Computed values

AuCl3 [P2_1/c], under uniaxial strain of -1% in the [100] direction by HSEsol -> calculated smallest direct gap 2.635 eV
MgSc2Fe [P4/mmm], +2% biaxial strain in the (001) plane by revTPSS -> density of states within about 0.2 eV of the Fermi level 0.445 states/eV per atom, mean in-plane stress, positive in tension 2.875 GPa
Ca2PdCuP2 [P-6m2], -1% (0001) biaxial strain by OFR2 -> volume 18.6 Å³/atom
CsVCl6 [F-43m] by DFT (LDA) -> mean electron mass 1.20 m_e
FePd3 [P4/mmm] by DFT-HSE06 -> net moment 0.06 μB/atom; vs measured: FePd3 (Cu3Au type, Pm-3m): saturation moment per atom = 1.1 μB (atomically ordered, low temperature)
MnB4 [Pnnm], +3% (100) biaxial strain by DFT-PBEsol -> density of states within about 0.2 eV of the Fermi level 0.168 states/eV per atom, spin polarisation near the Fermi level -23.12 %, largest spin moment on one atom 0.608 μB, mean in-plane stress, positive in tension 20.82 GPa
K2Cu2TiSe4 [C222] by SevenNet-l3i5+D3(BJ) (machine-learned potential) -> lowest optical phonon at the zone centre (negative if imaginary) 51.62 cm⁻¹
WSSe [P-6m2] by r²SCAN+D3(BJ) -> hole mass (harmonic mean over directions) 0.711 m_e
Sc8C2N2Se3S [C2/m], -4.5% equibiaxial strain in (001), other strain components zero by DFT-r2SCAN -> density of states within about 0.4 eV of the Fermi level 0.239 states/eV per atom, energy relative to the unstrained cell 71.81 meV/atom, mean in-plane stress, positive in tension -17.77 GPa
C10H6Ga2F4N4 [C2/m], +3% uniaxial strain along [001] by r²SCAN+rVV10 -> volume 11.6 Å³/atom
Ag2MnI6 [Fm-3m] by SevenNet-l3i5 (machine-learned potential) -> lowest optical phonon at the zone centre (negative if imaginary) -79.39 cm⁻¹
Ca2In [Cmcm] by r²SCAN+rVV10 (remark: doubtful: it includes the strain energy of another functional's geometry) -> energy of formation -0.35 eV/atom
Ca2Au2Ga3Al [Cm] by rVV10 -> density of states within about 0.2 eV of the Fermi level 0.312 states/eV per atom
ScCoZn [Imma] by MS-B86bl -> density of states within about 0.2 eV of the Fermi level 0.626 states/eV per atom
HfNbS3Te [P3m1], uniaxially strained by +1.5% along [1-100], zero transverse strain by r²SCAN+rVV10 -> mean distance to the nearest neighbour 2.567 Å, shortest distance from Hf to its first shell of neighbours 2.491 Å, longest distance from Hf to its first shell of neighbours 2.494 Å
CoCuIn [I4mm], at 4 GPa by WC -> density of states within about 0.2 eV of the Fermi level 0.694 states/eV per atom, mean Fermi velocity 2.825 10⁵ m/s
Ti3SSe3Te2 [P3m1], fixed Hf3SSe3Te2 cell by N12-SX -> calculated band gap 0.00 eV
Ba2CoAgN [P4/mmm] by MS0 -> density of states within about 0.2 eV of the Fermi level 0.447 states/eV per atom
Sn4SSe2Te [I-4m2], fixed Pb4SSe2Te cell by DFT-r2SCAN -> mean distance to the nearest neighbour 3.028 Å, mean distance from the Sn site to its 6 nearest neighbours 3.117 Å
AsSb5 [Cm], -1.6% (001) biaxial strain by r²SCAN+D3(BJ) -> volume 31.2 Å³/atom
Eu3SnZnTe5 [R3m], +1.5% (0001) biaxial strain by DFT-r2SCAN (remark: doubtful: the average over energy may be far from the value at the Fermi level itself, and can even change the other way) -> density of states within about 0.2 eV of the Fermi level 0.963 states/eV per atom, spin polarisation near the Fermi level 95.08 %
As2S3 [P-1], under uniaxial strain of +0.5% in the [010] direction by r²SCAN+D3(BJ) -> volume 24.7 Å³/atom; vs measured: unstrained As2S3 (P-1): volume = 24.42 Å³/atom (diffraction)
NaCuHgSnTe4 [I-4] by SevenNet-0 (machine-learned potential) -> lowest optical phonon at the zone centre (negative if imaginary) 29.00 cm⁻¹
CS2 [Cmce] by PBEsol+D3 (remark: doubtful) -> hole mass (harmonic mean over directions) 1.749 m_e